Computed values

Compound	Symmetry	System	Method	Remark	Resistivity at 300 K [μΩ cm]	experiment
SrNiGe3	I4mm	-	r²SCAN	-	20.6	-
orthorhombic Sc4NS3	Cmmm	-	r²SCAN	-	37.0	-
cubic Sc6Al2O	Fm-3m	-	r²SCAN	-	63.4	-
hexagonal RbZn5	P6/mmm	-	GGA-PBEsol	-	34.2	-
TaIrRhIn	I-4m2	-	r²SCAN	-	38.6	-
rhombohedral Nb3C2	R3m	on the lattice of Zr3C2	r²SCAN	-	73.1	-
hexagonal Y3CuAl5	P-62m	-	r²SCAN	-	38.7	-
tetragonal Mg6AgSn	P4/mmm	-	GGA-PBEsol	-	8.7	-
tetragonal MgLaSn	P4/nmm	-	r²SCAN	-	89.6	-
tetragonal CaAgCu	P4/nmm	on the lattice of CaMgCu	GGA-PBEsol	-	9.5	-
tetragonal LaCo2B2	I4/mmm	-	GGA-PBEsol	-	20.6	resistivity 70 μΩ cm (polycrystal, 300 K, DC four-probe)
rhombohedral SrAu3	R-3m	-	GGA-PBEsol	-	27.1	-
fcc palladium	-	-	GGA-PBEsol	-	8.0	resistivity 10.8 μΩ cm (fcc, 273 K)
orthorhombic W2Nb2CN3	Amm2	-	r²SCAN	-	17.6	-
cubic Be5Cu	F-43m	on the lattice of Be5Pd	r²SCAN	-	8.4	-
monoclinic WNb3Si3Ge	Pm	-	r²SCAN	doubtful: differences from other cells or methods may come from unequal k-meshes, smearings or other settings	37.0	-
trigonal RuNi	P3m1	-	GGA-PBEsol	-	19.5	-
tetragonal Ti2WPd	P4/mmm	-	GGA-PBEsol	-	18.0	-
trigonal Ti4CSb2P	P-3m1	-	r²SCAN	doubtful	70.9	-
rhombohedral Ca4Ga2Al	R-3m	-	GGA-PBEsol	-	38.7	-
monoclinic TaW	P2_1/m	-	r²SCAN	-	8.5	-
TaNbW2	Imm2	-	r²SCAN	-	7.6	-
cubic Mg2ScCu	F-43m	-	r²SCAN	-	20.9	-
RuNiAgAl2	I4mm	+0.75% biaxial strain in the (001) plane	GGA-PBEsol	-	10.6	-